Simulation summary

According to PET-OMat-S (machine-learned potential), W2Cu3Zn (P4/mmm) has a volume of 14 Å³ per atom.

According to PET-OMat-S (machine-learned potential), LuSc3O6 (R-3) has a bulk modulus of 135 GPa.

According to HISS, delafossite cuprous aluminate (R-3m) has a calculated smallest direct gap of 4.648 eV.

At the r2SCAN level, La3Ga2 (I4/mmm) (remark: without LO-TO splitting) shows a highest zone-center phonon frequency of 126 cm⁻¹.

According to r²SCAN-L, PtSiS (Pca21) has a formation energy of -0.8 eV per atom.

At the LDA level, Ti2AgAl3 (R-3m) shows a density of states within about 0.2 eV of the Fermi level of 1.042 states/eV per atom and a largest spin moment on one atom of 0.000 μB.

According to SevenNet-l3i5 (machine-learned potential), CdZnGe2Sb4 (I-4) (on the lattice of CdZnSn2Sb4) (remark: without LO-TO splitting) has a highest zone-center phonon frequency of 163 cm⁻¹.

At the HSE06 level, indium (I4/mmm) ([001] axis strained uniaxially by +2%) shows a calculated band gap of 0.0 eV. In experiments on unstrained In (I4/mmm), the band gap is 0 eV (a metal, no gap).

At the optB86b-vdW+SOC level, TaVCo2Sb2 (P-4m2) shows a net magnetic moment of 0.3 μB per atom.

At the PBEsol level, LaTa2Ge2 (I4/mmm) shows a resistivity times mean free path, ρλ (in the basal plane) of 15.97 10⁻¹⁶ Ω m², a resistivity times mean free path, ρλ (along c) of 34.53 10⁻¹⁶ Ω m² and a Poisson's ratio (Hill average) of 0.344.

At the HSE06 level, Pt3Zn (Fmmm) shows a volume of 15 Å³ per atom. Experiment gives Pt3Zn (Pm-3m) a volume of 14.75 Å³/atom (diffraction).

According to MACE-MPA-0 (machine-learned potential), LaAu3Cu2 (P6/mmm) has an elastic constant C44 of 32.68 GPa, a Poisson's ratio (Hill average) of 0.349, a longitudinal speed of sound in a polycrystal of 3.370 km/s, a transverse speed of sound in a polycrystal of 1.622 km/s and an elastic Debye temperature of 201.8 K.